NaBa3Ru2O9 (P63/mmc): theory against experiment

### Volume
| source | value | notes |
|---|---|---|
| DFT-r2SCAN | 14.38 Å³/atom | calculated |
| lab | 14.40 Å³/atom | 293 K, diffraction |